We ran DFT-PBEsol on MoWAl (Cmcm) (remark: without LO-TO splitting) and found that its ω_max(Γ) is 353 cm^-1.

We ran hybrid DFT (HSE06) on Fr₂Ag₃Cl₅ (C2/m) and found that its frequency of the lowest Γ-point optical mode (negative values denote imaginary frequencies) is -46.90 cm^-1.

When Ba2AlAu (Amm2) is calculated with hybrid DFT (HSE06), the calculated band gap is 0.00 eV.

When ordered Mg₀.₇₅Zn₀.₂₅O (R-3m) is calculated with hybrid DFT (HSE06), the calculated minimum direct energy gap is 5.176 eV.

When SrMg₂P₂O₈ (P-3) is calculated with WC, the calculated band gap is 4.90 eV.

We ran SevenNet-l3i5 (machine-learned potential) on Ba₂Ta₂O₇ (Imma) and found that its E_form is -2.97 eV atom⁻¹.

We ran DFT-PBEsol on La2In2O2Se3S (Pmc21) and found that its atomic volume is 20.8 Å^3/atom.

We ran DFT (r2SCAN) on Sr₂MgAl (R3m) (lattice parameters set to Sr₂MgZn values) and found that its bulk resistivity × MFP, basal plane is 20.00 10⁻¹⁶ Ω m² and its ρ0λ along c is 17.16 10⁻¹⁶ Ω m².

When Au₂Al₂Se₃Te (C2) (at 6 GPa) is calculated with mTASK, the calculated band gap is 2.11 eV.

We ran PET-OMAD-S (machine-learned potential) on Sc₂ZnAl (P4/mmm) (+2% (110) biaxial strain) and found that its frequency of the lowest Γ-point optical mode (negative values denote imaginary frequencies) is 150.6 cm^-1.

When InAl₂As₂P (P3m1) is calculated with SevenNet-0 (machine-learned potential), the frequency of the lowest Γ-point optical mode (negative values denote imaginary frequencies) is 54.74 cm^-1.

We ran MACE-MPA-0 (machine-learned potential) on ordered Sc₀.₇₅In₀.₂₅N (P4/mmm) (+1.5% axial strain in the [001] direction) and found that its strain-induced change in total energy is 2.101 meV/atom and its applied uniaxial stress (σ > 0 for tension) is 3.655 GPa.

We ran DFT (r2SCAN) on SrCaZn₂Cl₈ (I-4) and found that its calculated band gap is 5.14 eV.

We ran PET-MAD-S 1.6 (machine-learned potential) on HfZrMoN₃ (P-6m2) and found that its incompressibility is 245 GPa.

We ran PET-OMat-S (machine-learned potential) on HfTa₂V₃N₆ (P-6m2) and found that its incompressibility is 300 GPa.

When MnSe (I-4m2) is calculated with LAK, the magnetization M is 0.00 μB/atom.

We ran hybrid DFT (HSE06) on RbH (R3m) (lattice parameters set to CsH values) and found that its calculated minimum direct energy gap is 3.809 eV. Experimentally, unstrained RbH (Fm-3m) has a band gap of 4.91 eV (powder, optical transmission).

We ran DFT-PBEsol on Mg₅ZnO₆ (P-3m1) (+2.25% (0001) biaxial strain) and found that its strain-induced change in total energy is 10.40 meV/atom and its direction-averaged in-plane stress σip (positive for tension) is 7.891 GPa.

When BaAgZn₂Ga (Imm2) (at 1 GPa) is calculated with AM05, the density of states within about 0.2 eV of the Fermi energy is 0.498 states/eV per atom.

When ordered MgS₀.₅Se₀.₅ (P-4m2) (-1.2% axial strain in the [001] direction) is calculated with DFT (r2SCAN), the a-axis lattice constant is 4.120 Å, the c lattice constant is 5.718 Å, the crystallographic density Dx is 2.732 g/cm3, the mean nearest-neighbour (NN) spacing is 2.487 Å, the min. S–1NN distance is 2.465 Å and the longest center-to-vertex distance in the S coordination polyhedron is 2.465 Å.

When SrCd₂N₂ (P-3m1) is calculated with SevenNet-0 (machine-learned potential), the E_form is -0.03 eV atom⁻¹.

We ran DFT (r2SCAN) on monoclinic Bi₂O₃ (+1.6% (001) biaxial strain) and found that its a-axis lattice constant is 5.963 Å, its b-axis length is 8.355 Å, its c lattice constant is 7.495 Å, its crystallographic density Dx is 9.044 g/cm3, its mean nearest-neighbour (NN) spacing is 2.147 Å and its min. Bi–1NN distance is 2.120 Å. Experimentally, Bi2O3 (monoclinic alpha, P21/c) has a = 5.849, b = 8.166, c = 7.51 Å (P21/c setting, on the paper's own axes). Experimentally, unstrained Bi2O3 (bismite, P21/c) has a density of 9 g/cm³.

When K₄CuP₂S₈ (P-1) is calculated with r²SCAN+rVV10, the E_form is -1.01 eV atom⁻¹.

We ran SG4 on ordered Cu₅Sn₀.₅Ge₀.₅ (C2/m) (at 1.5 GPa) and found that its density of states within about 0.4 eV of the Fermi energy is 0.289 states/eV per atom.

We ran DFT (LDA) on CaCdBr2 (R-3m) and found that its single-crystal elastic constant C13 is 7.91 GPa, its single-crystal elastic constant C33 is 20.33 GPa, its single-crystal elastic constant C44 is 4.20 GPa, its ν (Hill average) is 0.291, its vL (polycrystal) is 2.377 km s⁻¹ and its aggregate shear-wave velocity VS is 1.291 km s⁻¹.

When Sc2RuCd2 (I4/mmm) is calculated with r²SCAN+SOC, the density of states within about 0.2 eV of the Fermi energy is 0.372 states/eV per atom.

We ran DFT-PBEsol on Sr₃Hf₂TiPt₆ (Cmmm) and found that its atomic volume is 20.4 Å^3/atom.

We ran DFT (r2SCAN) on Zr₄Si₂CN (P-3m1) (-0.75% (0001) biaxial strain) and found that its a-axis lattice constant is 3.269 Å, its c lattice constant is 13.57 Å, its crystallographic density Dx is 5.910 g/cm3, its mean nearest-neighbour (NN) spacing is 2.420 Å, its min. Zr–1NN distance is 2.279 Å and its longest center-to-vertex distance in the Zr coordination polyhedron is 2.295 Å.

When BiAg₂GaS₄ (I-4) is calculated with DFT (r2SCAN), the calculated band gap is 1.77 eV.

We ran vdW-DF3-opt1 on VB3 (R-3m) and found that its E_form is -0.41 eV atom⁻¹.

When AgAuPbO2 (C2/c) is calculated with DFT (r2SCAN), the hole effective mass (harmonic mean over directions) is 0.573 mₑ.

We ran hybrid DFT (HSE06) on MnCoNi4 (Pmm2) (at 10 GPa) (remark: doubtful: the cell isn't fully relaxed) and found that its magnetization M is 1.52 μB/atom.